Calculations on LiMnAs [R-3m, #166] (transition: Néel) with r2SCAN fit to orders, Monte Carlo yield a Néel temperature by the fit to orders of 120 K. Experiment gives LiMnAs (P4/nmm) a Néel temperature of 373.8 K (by neutron diffraction, on a powder). With rev-vdW-DF2, we obtain for HgF [I4/mmm, #139] a density of 9.58 g/cm³ and an energy above competing phases of -141 meV/atom. Experimentally, it has a density of 8.73 g/cm³.